Calculated properties

r2SCAN gives CuAu-ordered GaAlN$_{2}$ [P$\bar{4}$m2] (temperature: 300, grain: 20) a largest principal value of the r2SCAN BTE lattice thermal conductivity tensor at 300 K of 158.43 W m⁻¹ K⁻¹, an average LTC at 300 K excluding isotope scattering, from r2SCAN Boltzmann transport calculations of 154.72 W m⁻¹ K⁻¹, a four-phonon scattering rate of heat-carrying phonons normalized to their total rate at 300 K (Boltzmann equation, r2SCAN functional) of 2.1 %, a thermal-conductivity-weighted median phonon mean free path at 300 K from r2SCAN BTE calculations of 326.4 nm, a r2SCAN-BTE κ$_{l}$ ∥ a at 300 K of 158.43 W m⁻¹ K⁻¹ and a κ$_{ph}$(300 K) parallel to b from the Peierls–Boltzmann equation at the r²SCAN level of 158.43 W m⁻¹ K⁻¹.
r2SCAN predicts that the sodium zinc oxide Na$_{6}$ZnO$_{4}$ [P6$_{3}$mc] has a ΔE$_{f}$ of -1.46 eV/atom.
r2SCAN+rVV10 gives the copper gold tantalum telluride Cu$_{2}$AuTaTe$_{4}$ [P$\bar{3}$m1] a cell volume per atom of 23.6 Å^3/atom.
r2SCAN, from the Fermi surface predicts that Tc$_{4}$Os$_{4}$CN [P$\bar{6}$m2] has an average plasma frequency ω$_{p}$ of 6.04 eV.
r2SCAN predicts that the zinc aluminum oxide Zn$_{4}$AlO$_{5}$ [I$\bar{4}$] has a ΔE$_{f}$ of -1.85 eV/atom.
r2SCAN predicts that the molybdenum aluminum germanide Mo$_{3}$Al$_{2}$Ge$_{4}$ [C222] has an Allen-Dynes logarithmic average frequency ω$_{ln}$ calculated with the r2SCAN functional of 22.6 meV, an intrinsic London penetration depth calculated with r²SCAN of 96 nm, a clean-limit coherence length (r2SCAN) of 408 nm and a twice the first moment of the Eliashberg function α²F(ω) in r2SCAN of 260 meV².
r2SCAN gives the calcium mercury titanium oxide CaHgTi$_{2}$O$_{6}$ [I$\bar{4}$2m] a cell volume per atom of 11.3 Å^3/atom.
r2SCAN predicts that Zn$_{2}$GeSiAs$_{4}$ [I$\bar{4}$] has a K$_{0}$ of 73 GPa.
r2SCAN predicts that Sm$_{3}$O$_{4}$F [R$\bar{3}$m] (remark: 4f moments left out) has a magnetization M of 0.00 μ_B/atom.
PBEsol predicts that tantalum carbide (TaC) [P6$_{3}$/mmc] has a ΔE$_{f}$ of -0.67 eV/atom. In the lab, TaC (cubic face-centered, Fm-3m) shows a formation enthalpy of -34 kcal/mol.
r2SCAN predicts that a (10$\bar{1}$2)-oriented surface of molybdenum technetium carbide MoTc$_{2}$C$_{2}$ [P6$_{3}$/mmc] has a surface energy γ of 3.33 J m-2.
r2SCAN predicts that a (31$\bar{4}$)-oriented surface of sodium zinc oxide Na$_{4}$ZnO$_{3}$ [Cc] (remark: may be polar) has a surface energy γ of 0.65 J m-2.
r2SCAN gives indium monoxide (InO) [I4/mmm] a volumetric mass density of 5.98 g/cm³ and a decomposition energy (negative if stable) of -7 meV atom⁻¹.
r2SCAN gives ScHf2IrPt2SnBiSb [Imm2] a cell volume per atom of 21.6 Å^3/atom.
r2SCAN+rVV10 gives Sb$_{4}$TeSe$_{5}$ [P2$_{1}$] a cell volume per atom of 29.6 Å^3/atom.
r2SCAN with the gap of G0W0 from r2SCAN, with independent particles predicts that zircon-type hafnium silicate (gap: G0W0) has a maximum principal long-wavelength index of refraction of 1.85 and a Wemple–DiDomenico oscillator energy of 13.4 eV.
Meep, on r2SCAN with the gap of HSE06 gives Ga11Ti2V11O48 [P1] a WGP ER (λ = 193 nm) of 58.2 dB.
HSE06, intrinsic part, bands filled at 300 K predicts that the Ba-Pt-In compound Ba$_{4}$Pt$_{11}$In [R$\bar{3}$m] has a spin Hall conductivity (HSE06) of 724 ħ/e S/cm and an unconventional spin Hall conductivity (HSE06, spin polarisation along the spin flow) of 1234 ħ/e S/cm.
r2SCAN gives gallium monoxide (GaO) [Imm2] a magnetization M of 0.00 μ_B/atom.
HSE06 predicts that Be$_{5}$C$_{2}$N$_{6}$ [C222] has a cell volume per atom of 6.1 Å^3/atom.
r2SCAN predicts that Co4Be2Ge3 [R-3m] has an increase in Raman shift of the highest-energy Raman-allowed mode under a linear compression of 1% of 26.7 cm-1.
r2SCAN gives CdIn2HfN4 [I-42m] a magnetization M of 0.00 μ_B/atom.
r2SCAN predicts that a (100)-oriented surface of Cs$_{4}$Al$_{2}$O$_{4}$(O$_{2}$) [C2/m] has a surface energy γ of 0.15 J m-2.
r2SCAN+rVV10 predicts that ScSbSe$_{3}$ [R3m] has a r2SCAN-BTE κ$_{l}$ ∥ a at 300 K of 3.93 W m⁻¹ K⁻¹, a κ$_{ph}$(300 K) parallel to b from the Peierls–Boltzmann equation at the r²SCAN level of 3.93 W m⁻¹ K⁻¹, a lattice contribution to the c-axis thermal conductivity at 300 K from Boltzmann transport theory at the r2SCAN level of 1.35 W m⁻¹ K⁻¹, a thermal-conductivity-weighted median phonon mean free path at 300 K from r2SCAN BTE calculations of 40.7 nm, an average LTC at 300 K excluding isotope scattering, from r2SCAN Boltzmann transport calculations of 3.09 W m⁻¹ K⁻¹ and a four-phonon scattering rate of heat-carrying phonons normalized to their total rate at 300 K (Boltzmann equation, r2SCAN functional) of 5.9 %.
r2SCAN predicts that the Re-Ir compound ReIr [P$\bar{6}$m2] has a magnetization M of 0.00 μ_B/atom.
r2SCAN, Reuss's bound at 300 K gives the yttrium zirconium tungsten nitride Y$_{7}$ZrW$_{4}$N$_{16}$ [P$\bar{1}$] a bulk modulus (Reuss bound) at 300 K calculated with r²SCAN of 132.0 GPa.
Boltzmann equation in PET-MAD, on a structure that the potential relaxed and DFT didn't gives calcium metavanadate (CaV$_{2}$O$_{6}$) [C2/m] (temperature: 300) a mean phonon thermal conductivity κ$_{ph}$ at 300 K from the Peierls-Boltzmann equation with a learned interatomic potential of 3.08 W m⁻¹ K⁻¹, a maximum directional lattice thermal conductivity κ$_{lat}$ at T = 300 K (BTE with MLIP force constants) of 5.13 W m⁻¹ K⁻¹, a min. principal κ$_{L}$ (300 K, BTE, MLIP) of 1.55 W m⁻¹ K⁻¹, a lattice thermal conductivity anisotropy ratio κ$_{max}$/κ$_{min}$ at 300 K (BTE, machine-learned potential) of 3.32, a mean phonon thermal conductivity κ$_{ph}$ at 300 K for isotopically pure material (Boltzmann transport, machine-learned force field) of 3.09 W m⁻¹ K⁻¹ and an average phonon linewidth as a percentage of frequency at 300 K from a BTE calculation with a machine learning potential (MLP) of 5.44 %.
PBEsol, with the gap widened to HSE06's gives the thallium aluminum oxide TlAlO$_{2}$ [R32] (carriers: electrons) an electronic dielectric constant with a scissor shift to the HSE06 band gap of 4.9 and a static dielectric constant with the band gap corrected to the HSE06 value of 32.8.
r2SCAN+rVV10 predicts that the strontium lead selenide SrPb$_{4}$Se$_{5}$ [I4/mmm] has a ΔE$_{f}$ of -1.01 eV/atom.
r2SCAN gives Ac3Pd4 [R-3] a volumetric mass density of 10.19 g/cm³, a decomposition energy (negative if stable) of 19 meV atom⁻¹, a cohesive energy of the solid of 4.68 eV/atom and a density of states at the Fermi energy of 0.49 per eV per atom.
r2SCAN+U gives cuprite (copper(I) oxide) a cell volume per atom of 12.9 Å^3/atom. In the lab, it shows a volume of 12.97 Å³/atom (diffraction).
r2SCAN gives Lu$_{3}$O$_{4}$Br [Cmcm] a cell volume per atom of 16.2 Å^3/atom.